Calculated properties

With rVV10, we obtain for HfSnPtS6 [P3m1] a cell volume per atom of 21.8 Å3/atom.
With DFT (r2SCAN), we obtain for akimotoite (MgSiO3) [R-3] (+0.75% uniaxial strain along [1-100]) a cell volume per atom of 8.8 Å3/atom. Experimentally, unstrained MgSiO3 (R-3) has a volume of 8.75 Å³/atom (diffraction).
With DFT (r2SCAN), we obtain for Sr₂MnSnO₆ [I4/m, tetragonal] a cell volume per atom of 12.1 Å3/atom.
Calculations on HfAgNiCu [Pmmm, orthorhombic] with DFT (r2SCAN) yield a cell volume per atom of 15.0 Å3/atom.
With PET-MAD-S 1.6 (machine-learned potential), we obtain for Cd₄ZnSTe₄ [R3m, rhombohedral] (-0.5% biaxial strain in the (11-20) plane) a cell volume per atom of 31.6 Å3/atom.
Calculations on Pd₂PtAl₃ [P4/mmm, tetragonal] with DFT (r2SCAN) yield a cell volume per atom of 14.3 Å3/atom.
With r²SCAN-L, we obtain for Zr2RuPd [Fm-3m] a cell volume per atom of 18.1 Å3/atom.
With DFT (PBEsol), we obtain for HfRh₂Zn [Immm, orthorhombic] a cell volume per atom of 14.9 Å3/atom.
With DFT (PBEsol), we obtain for Fr₅HBr₄ [I4/m, tetragonal] a cell volume per atom of 46.5 Å3/atom.
Calculations on CaCu2Sn2 [C2/m] (-1.5% uniaxial strain along [001]) with MACE-MPA-0 (machine-learned potential) yield a cell volume per atom of 21.7 Å3/atom.
Calculations on CsRbGeCl₄ [I4mm, tetragonal] (+1% uniaxial strain along [110]) with DFT-LDA yield a cell volume per atom of 30.2 Å3/atom.
With DFT (r2SCAN), we obtain for Cr₇Ge [Pm3̄, cubic] (+0.5% biaxial strain in the (001) plane) a cell volume per atom of 11.7 Å3/atom.